rhombohedral MgZnO₂ in #166, +2% (0001) biaxial strain, out-of-plane dimension fixed by mBJ => average electron effective mass 0.38 m₀
CdBr₂, two-dimensional (2D) nanosheet by r²SCAN => electron affinity (EA) 3.71 eV
trigonal Ga₅Al₃As₈ in #156, P3m1-type order, 38% pairs of dissimilar atoms by GGA-PBE => mass density 4.513 g cm⁻³, average nearest-neighbour interatomic distance 2.483 angstrom, lattice parameter a 4.050 angstrom, lattice parameter c 26.65 angstrom
BaIn2SnO6 in P4/mmm by GGA-PBE => calculated E_g 0.00 eV
wurtzite AlN in #186, ε = +1% along [1-100], all other strain components zero by GGA-PBEsol => average nearest-neighbour interatomic distance 1.898 angstrom, shortest center-to-vertex distance in the Al coordination polyhedron 1.898 angstrom, first-shell Al bond distance (max.) 1.908 angstrom
monoclinic ScAlO₃ in #12, biaxially strained by -1.6% in the (001) plane by rigid-ion Morse (force field) => volume per atom 10.7 Å³ per atom; vs observed: unstrained ScAlO3 (Pnma): volume = 9.30 Å³/atom (diffraction)
PtCo7Si4 in Pmm2 by SevenNet-0 (machine-learned potential) => volume per atom 11.3 Å³ per atom
BiVO4 in P4/nbm, +2.4% uniaxial strain along [100] by B3LYP => calculated E_g 2.67 eV